Compound & Space group & System & experiment & Method & Remark & Maximum zone-center phonon frequency (no LO-TO splitting) [cm-1] \\
\hline
Cl$_2$Co & - & ultrathin sheet, +2.4% biaxial strain in its plane & - & r2SCAN & without LO-TO splitting & 251 \\
Cu$_2$HfSc & P4/mmm & +1% uniaxial strain along [100] & - & PBEsol & without LO-TO splitting & 221 \\
Al$_2$Cu & P$\bar{3}$m1 & +2% biaxial strain in the (0001) plane, other dimensions held & - & PBEsol & without LO-TO splitting & 328 \\
CO$_2$ & P4$_2$/mnm & at 4.5 GPa & CO2 (alpha-CO2 (cubic), Pa-3): highest zone-centre phonon = 2344 cm⁻¹ (film, 65 K, infrared transmission spectroscopy) & PET-MAD-S 1.6 (machine-learned potential) & without LO-TO splitting & 1296 \\
anatase (O$_2$Ti) & - & -2.4% uniaxial strain along [001] & unstrained O2Ti (anatase, I41/amd): highest zone-centre phonon = 639 cm⁻¹ (powder, Raman) & rev-vdW-DF2 & doubtful: the differences between the cells may be largely numerical noise or rounding; without LO-TO splitting & 628 \\
Ge$_6$Pb$_2$Si$_3$Sn & P31m & - & - & LDA & without LO-TO splitting & 354 \\
InS & I4/mcm & - & InS (Pnnm): highest zone-centre phonon = 317.6 cm⁻¹ (single crystal, 300 K, Raman scattering) & PBE & without LO-TO splitting & 321 \\
CuAlO2 & P3m1 & - & CuAlO2 (delafossite, R-3m): highest zone-centre phonon = 767 cm⁻¹ (powder, Raman spectroscopy) & MACE-MPA-0 (machine-learned potential) & without LO-TO splitting & 786 \\
C$_7$Sn & P$\bar{4}$3m & - & - & PBE & without LO-TO splitting & 1153 \\
HfN$_2$Zr & P4/mmm & +2% uniaxial strain along [100] & - & r2SCAN & without LO-TO splitting & 515 \\
PdTe$_2$ & - & ultrathin sheet, +2% biaxial strain in its plane & - & MACE-MPA-0 (machine-learned potential) & without LO-TO splitting & 200 \\
cubic CdF$_3$Rb & - & +0.75% shear strain between [001] and [110] & - & PBEsol & without LO-TO splitting & 419 \\
hcp In & - & - & - & PBEsol & without LO-TO splitting & 124 \\
ZB AsIn & - & +3% biaxial strain in the (110) plane & unstrained AsIn (F-43m): highest zone-centre phonon = 215 cm⁻¹ (polycrystal, far-infrared reflectivity) & PBE+D3(BJ) & without LO-TO splitting & 201 \\
SSb$_2$Zn$_4$ & P4/mmm & - & - & PET-MAD-S 1.6 (machine-learned potential) & without LO-TO splitting & 233 \\
In$_4$PSb$_3$ & P$\bar{4}$m2 & - & - & SevenNet-0+D3(BJ) (machine-learned potential) & without LO-TO splitting & 269 \\